1. ordered Sn<sub>0.2</sub>Si<sub>0.8</sub>C [R3m], +0.8% axial strain in the [0001] direction: MACE-MPA-0 (machine-learned potential) E<sub>strain</sub> 0.933 meV atom⁻¹, uniaxial stress (+ tensile, − compressive) 3.196 GPa
2. Pt2Mo-type MoNi2 [Immm], +2% biaxial strain in the (001) plane: DFT-PBEsol largest Ni–ligand distance in the first coordination shell 2.642 Å, out-of-plane strain ε<sub>⊥</sub> for the (001) orientation -1.345 %
3. Si [C2/m], pressure: 10 GPa: LAK atomic volume 14.1 Å³/atom [expt.: Si (Fd-3m) at ambient pressure: volume = 20.02 Å³/atom (298 K, diffraction)]
4. ordered CoGe<sub>0.5</sub>Si<sub>0.5</sub> [P2<sub>1</sub>], +0.5% biaxial strain parallel to (001): DFT-PBEsol largest Si–ligand distance in the first coordination shell 2.814 Å, out-of-plane strain ε<sub>⊥</sub> for the (001) orientation -0.437 %
5. W2MoS4Se2, sheet, +1.5% biaxial strain in its plane: DFT-r2SCAN (remark: doubtful) VBM depth below vacuum 6.01 eV
6. BaSrPb2O6 [Pmma], Pmma order with 33% unlike pairs: DFT-PBEsol relative energy E<sub>rel</sub> (reference: Imm2 ordering) 2.733 meV atom⁻¹
7. CdGa<sub>2</sub>SnO<sub>6</sub> [P-6m2], pressure: 9 GPa: DFT-HSE06 theoretical energy gap 0.00 eV
8. CdZn<sub>3</sub>S<sub>2</sub>Se<sub>2</sub> [P3m1]: DFT-PBEsol E<sub>form</sub> -0.66 eV per atom